{"compound": "monoclinic Ga2S3", "space_group": "Cc", "measured": "band gap = 3.2 eV", "method": "MS2", "calculated min. direct gap [eV]": 2.31}
{"compound": "Pb2Nb2O3(SeO3)4", "space_group": "C2/c", "method": "rev-vdW-DF2", "lattice parameter a [Å]": 26.739, "lattice constant b [Å]": 7.041, "lattice parameter c [Å]": 7.702, "unit-cell angle β [deg]": 94.00}
{"compound": "LiGaS2 (lithium thiogallate)", "space_group": "Pna21", "system": "single point on the r2SCAN geometry", "measured": "band gap = 4.15 eV", "method": "HSE06", "calculated min. direct gap [eV]": 4.25}
{"compound": "farringtonite Mg3(PO4)2", "space_group": "P21/c", "measured": "volume = 12.24 Å³/atom (296 K, diffraction)", "method": "PBE", "mean atomic volume [Å^3/atom]": 12.7}
{"compound": "CuV2S4", "space_group": "Fd-3m", "method": "PBE+D3", "site-resolved spin magnetic moment of Cu [μ_B]": 0.00, "site-resolved spin magnetic moment of V [μ_B]": 1.04}
{"compound": "NaCl-type strontium telluride", "measured": "bulk modulus = 39.5 GPa (powder)", "method": "r2SCANh", "bulk modulus B [GPa]": 35}
{"compound": "calomel (mercury(I) chloride)", "method": "BLYP", "NAC-corrected ω_max at Γ [cm⁻¹]": 279}
{"compound": "KBH4", "space_group": "P42/nmc", "measured": "a = 4.684, c = 6.571 Å (low-temperature tetragonal, below 197 K)", "method": "PBE", "lattice parameter a [Å]": 4.752, "lattice parameter c [Å]": 6.672}
{"compound": "hexagonal rhenium diboride", "space_group": "P63/mmc", "measured": "a = 2.901, c = 7.482 Å (hexagonal ReB2 type, powder X-ray diffraction)", "method": "HSE06+D3", "lattice parameter a [Å]": 2.862, "lattice parameter c [Å]": 7.404}
{"compound": "perovskite ytterbium ferrite", "measured": "volume = 11.01 Å³/atom (diffraction)", "method": "r2SCAN+D3", "mean atomic volume [Å^3/atom]": 10.8}
{"compound": "chalcopyrite copper indium telluride", "measured": "formation enthalpy = -107.1 kJ/mol", "method": "PBE", "E_f [eV atom⁻¹]": -0.27}
{"compound": "spinel cadmium chromium selenide", "measured": "band gap = 1.3 eV (300 K)", "method": "B3LYP", "calculated band gap [eV]": 1.60}